tetragonal Nb$_{2}$Pt (I4/mcm, No. 140), under 12 GPa by r²SCAN → density of states within about 0.2 eV of the Fermi level 0.865 states/eV per atom
monoclinic NiAgCu$_{2}$ (P2/m, No. 10) by MS0 → density of states within about 0.2 eV of the Fermi level 0.553 states/eV per atom, mean Fermi velocity 4.642 10⁵ m/s
rhombohedral Ca$_{2}$Ir$_{3}$As (R$\bar{3}$m, No. 166) by TM → density of states within about 0.2 eV of the Fermi level 0.518 states/eV per atom
InGaN2 (R3m), at 16 GPa by PBE0-1/3 → calculated smallest direct gap 2.932 eV [measured: In0.5Ga0.5N (alloy, wurtzite, P63mc): band gap 1.75 eV (film, 295 K, optical absorption)]